First-principles data

Sn2SSe, ultrathin sheet by hybrid DFT (HSE06) (remark: doubtful: the k-points may have missed a band edge, or a crossing of bands) → E_vac − E_CBM 3.0 eV
corundum-type In2O3 (R-3c) by HSE06@PBE → calculated Eg^dir 2.681 eV; vs experiment: In2O3 (cubic bixbyite, Ia-3): band gap 2.7 eV (single crystal, photoemission)
tetragonal GaTlTe2 (I4/mcm), (101) surface plane, 5.3 Å thick layer by HSE06@PBE → calculated band gap Eg 1.2 eV; vs experiment: bulk GaTlTe2 (I4/mcm): band gap 0.84 eV (thermal gap from electrical transport)
BeF2 (P6222) by DFT-PBEsol → electron effective mass 0.67 mₑ
trigonal WSSe (P-3m1), ultrathin sheet, 3 monolayers by r²SCAN+D3(BJ) → directional harmonic mean hole mass ⟨1/mh*⟩⁻¹ 0.726 mₑ
Ti3Pb, (0001) film, about 10 Å thick, with Sn for the outermost Pb by WC → magnetization M 0.2 μB/atom
rock-salt ZrN, (001) surface plane, 6.8 Å thick layer by DFT (r2SCAN) → E_surf 1.6 J/m²
TiNi martensite, (010) surface plane, 8.0 Å thick layer by r²SCAN+rVV10 → vacuum work function 4.4 eV
monoclinic W2Se3Te (C2/m), ultrathin sheet, 1-layer slab by HSE06@PBE → calculated Eg^dir 1.991 eV
thortveitite-type Cd2As2O7 (C2/m), (110) surface plane, 11.1 Å thick layer by PBE0@PBE → calculated band gap Eg 4.3 eV
Ni3Zn2Ga (P4/mmm), (110) surface, 7.9 Å film by DFT (r2SCAN) (remark: doubtful) → D(E) averaged from about 0.2 eV below to about 0.2 eV above EF 0.599 states/eV per atom
LaIrSi3 (I4mm), Ag substituting for Ir, 1 in 5 by r²SCAN+SOC → D(E) averaged from about 0.4 eV below to about 0.4 eV above EF 0.303 states/eV per atom
delta′-Ti2N (I4_1/amd), (001) surface plane, 4.4 Å thick layer by DFT-PBE → D(E) averaged from about 0.2 eV below to about 0.2 eV above EF 0.585 states/eV per atom
TiWTe2Se2, ultrathin sheet by WC → E_f -0.5 eV/atom
antifluorite Na2Se (Fm-3m) by HSE06@PBE → calculated largest gap near EF 2.869 eV, calculated energy gap between occupied and unoccupied states 2.869 eV
Pb4TeSe3 (Pm-3m), neutral Cu interstitial, 32-atom cell by DFT-PBEsol → displacement d_max of the most displaced host atom 0.380 angstrom